Simulation summary

| formula | space group | system | method | remark | result | observed |
|---|---|---|---|---|---|---|
| Ti6GeSi2 | P-62m, #189 | (10-10) facet, t_film = 5.9 Å | HSE06 | doubtful: it includes the strain energy of another functional's geometry | E_surf 2.64 J/m2 | - |
| ScZr2Ni2 | P4/mbm, #127 | - | r²SCAN | - | mean atomic volume 17.7 Å3/atom | - |
| Ge2SnF8 | C2/m, #12 | O_{F} center (site 3 of 3), 1 out of 24 | r2SCAN+rVV10 | - | substitutional energy 2.00 eV | - |
| RuOsSe4 | P2/m, #10 | neutral V_{Os} center, supercell of 24 atoms | MS2 | - | calculated energy gap between occupied and unoccupied states 0.000 eV | - |
| Ni3Pt | P63/mmc, #194 | - | r²SCAN | - | lattice parameter a 5.145 Å; lattice parameter c 4.167 Å; theoretical density 12.90 g/cm³; mean nearest-neighbour distance 2.531 Å; average distance d_avg from Pt to the 12 nearest atoms 2.575 Å | - |
| lutetium trifluoride | Pm-3m, #221 | neutral Lu_{i} center, supercell of 32 atoms | PBEsol | doubtful: the result may have an error that comes from the set-up or the analysis | maximum local spin moment 0.107 Bohr magnetons | - |
| CaGa2AsPO7 | R3, #146 | - | HSE06 | - | theoretical density 3.640 g/cm³; mean nearest-neighbour distance 1.777 Å; lattice parameter a 5.119 Å; lattice parameter c 23.96 Å; average distance d_avg from As to the 3 nearest atoms 1.788 Å; average distance d_avg from P to the 3 nearest atoms 1.629 Å | - |
| TiNbNi2Zn2 | P-3m1 | (10-10) surface, 14.7 Å film | HSE12 | - | electronic density of states near the Fermi level (within about 0.2 eV) 0.397 states/eV per atom | - |
| ZrMo3S7Te | P3m1, #156 | - | r2SCAN+D3(BJ) | - | lattice parameter a 3.308 Å; lattice parameter c 25.00 Å | - |
| LaRhSn | P-62m | (10-10) surface, 19.3 Å film | HSE06 | doubtful: it includes the strain energy of another functional's geometry | E_surf 1.09 J/m2 | - |
| CaZnAl | Imm2 | (100) surface, 6.8 Å film | PBEsol | - | electronic density of states near the Fermi level (within about 0.2 eV) 0.701 states/eV per atom | - |
| HfSn2S2Se4 | - | N_{S} center in a sheet, 1 out of 6 | PBEsol | - | calculated widest band gap in the vicinity of the Fermi level 0.318 eV; calculated energy gap between occupied and unoccupied states 0.000 eV | - |
| WMoCrC3 | P3m1, #156 | - | r²SCAN | - | lattice parameter a 2.860 Å; lattice parameter c 8.231 Å; theoretical density 10.47 g/cm³; mean nearest-neighbour distance 2.129 Å; min. internuclear distance 2.075 Å | - |
| BiGaO3 | R-3, #148 | (11-20) facet, t_film = 10.3 Å | r²SCAN | - | electron affinity 3.02 eV | - |
| PdCuAsO | P4/nmm, #129 | (100) facet, t_film = 3.9 Å | r²SCAN | - | work function Φ 5.17 eV | - |
| LuFe4B | P6/mmm, #191 | P_{B} center, 1 out of 6 | PBEsol | - | substitutional energy -0.67 eV | - |
| WMo7 | R-3m | Nb substituting for Mo (site 1 of 3), 1 in 28 | r2SCAN+rVV10 | - | substitutional energy -0.41 eV | - |
| Ti4InBiN2 | P-6m2, #187 | (11-20) facet, t_film = 6.4 Å | PET-OMAD-S (machine-learned potential) | - | E_surf 1.53 J/m2 | - |
| Fe3Ge | Pm-3m, #221 | - | HSE12s | - | electronic density of states near the Fermi level (within about 0.4 eV) 0.353 states/eV per atom; spin polarisation near the Fermi level -50.68 %; maximum local spin moment 3.055 Bohr magnetons | ordered moment 2.2 μB (for Fe, magnetization and Mossbauer spectroscopy) |
| SrIrRh2Ga4 | R-3m | neutral Sr vacancy, 32-atom cell, from the pure elements | r2SCAN+D3(BJ)+SOC | doubtful: it includes the strain energy of another functional's geometry | ΔEf 3.44 eV | - |
| Sr2Ag2Ge | C2/c, #15 | (010) facet, t_film = 8.9 Å | r²SCAN | - | mean nearest-neighbour distance 2.895 Å; slab thickness between the outermost nuclei 7.878 Å; min. internuclear distance 2.619 Å | - |
| CuAl5 | P-3m1, #164 | neutral O_{i} center, Cu-rich environment, 24 atoms per supercell | SCAN | doubtful: it includes the strain energy of another functional's geometry | ΔEf -3.98 eV | - |
| Cu2CdGeSe3S | Cm, #8 | - | MACE-MPA-0 (machine-learned potential) | - | transverse elastic wave velocity in the polycrystal 1.985 km/s; Debye temperature from elastic constants 233.2 K | - |
| Ca6Pd2Ge | P31m, #157 | Pt_{Pd} center, 1 out of 6 | PBEsol | - | electronic density of states near the Fermi level (within about 0.4 eV) 0.606 states/eV per atom | - |
| Ca4Au5Si3 | Cm | - | OFR2 | - | electronic density of states near the Fermi level (within about 0.4 eV) 0.333 states/eV per atom | - |
| HfCoNiGa | F-43m | Ge substituting for Ga, 1 in 8 | r²SCAN | - | electronic density of states near the Fermi level (within about 0.4 eV) 0.303 states/eV per atom; spin polarisation near the Fermi level -3.97 %; maximum local spin moment 1.520 Bohr magnetons | - |
| Pb3SnSSe3 | Amm2, #38 | neutral S_{Sn} center, supercell of 32 atoms | HISS+SOC | - | calculated widest band gap in the vicinity of the Fermi level 0.249 eV; calculated energy gap between occupied and unoccupied states 0.249 eV | - |
| CuInHfO4 | Pmc21 | - | AM05 | - | electronic density of states near the Fermi level (within about 0.4 eV) 0.217 states/eV per atom | - |
| Ca2ZrSnS6 | P21/c, #14 | (010) facet, t_film = 14.0 Å | PBE0@PBE | - | calculated bandgap energy 2.47 eV | - |
| TiCu2Ge | P4/mmm, #123 | neutral C_{i} center, supercell of 32 atoms | HSE06 | - | electronic density of states near the Fermi level (within about 0.4 eV) 0.337 states/eV per atom | - |
| TiTa2Te4 | C2/m, #12 | (110) facet, t_film = 10.4 Å | HSE06 | - | maximum local spin moment 1.371 Bohr magnetons | - |
| TiSi2-type RuAl2 | - | Mg_{Al} center, 1 out of 16 | HSE06 | doubtful: it includes the strain energy of another functional's geometry | substitutional energy 1.74 eV | - |